Formula	Space group	Functional	Bulk modulus [GPa]	measured
Sn2Zn4SeS3Cl8	No. 13	r2SCAN+rVV10	23	-
Fe4PbSr6O10Br4Cl2	No. 115	r2SCAN+U	42	-
Tc2MoTi	No. 225	DFT-r2SCAN	262	-
Al4Ag12Mg13Ge16	No. 217	DFT-PBEsol	61	-
Nb2Bi3LaPbO11Te	No. 4	DFT-r2SCAN	75	-
KMnHTe	P3m1	r2SCAN+rVV10	24	-
InMg3B4	No. 187	DFT-r2SCAN	105	-
Nb6HfBaK3Rb3O21	No. 1	DFT-r2SCAN	121	-
Al6O19P4	No. 5	DFT-r2SCAN	46	-
MoB2S4	No. 164	r2SCAN+rVV10	57	-
CaLiO	No. 129	DFT-r2SCAN	58	-
HfN	No. 194	DFT-PBEsol	283	HfN (Fm-3m): bulk modulus 260 GPa
MgAlBO6C	No. 146	r2SCAN+rVV10	151	-
NaPbPt6O8	Pm-3	DFT-PBEsol	205	-
BaC6	No. 194	DFT-r2SCAN	146	-
Cr3O5	No. 2	r2SCAN+U	154	-